MACE-MPA-0 (machine-learned potential) predicts that MgSn2Bi2 (Cmc21) has an enthalpy of formation of -0.01 eV atom⁻¹. r2SCAN predicts that PtV$_2$Si$_2$ (P4/mbm) has a room-temperature resistivity of 80.3 μΩ-cm. GFN1-xTB (tight binding) gives B1 indium mononitride (+6.75% shear strain between [110] and [001]) (remark: without LO-TO splitting) a top zone-centre optical mode of 260 cm-1. Experimentally, InN (F-43m) has a highest zone-centre phonon of 457 cm⁻¹ (film, Raman scattering). SevenNet-0+D3(BJ) (machine-learned potential) predicts that In$_2$BiSbS$_2$ (Cm) (-3% uniaxial strain along [010], other dimensions held) (remark: without LO-TO splitting) has a top zone-centre optical mode of 260 cm-1.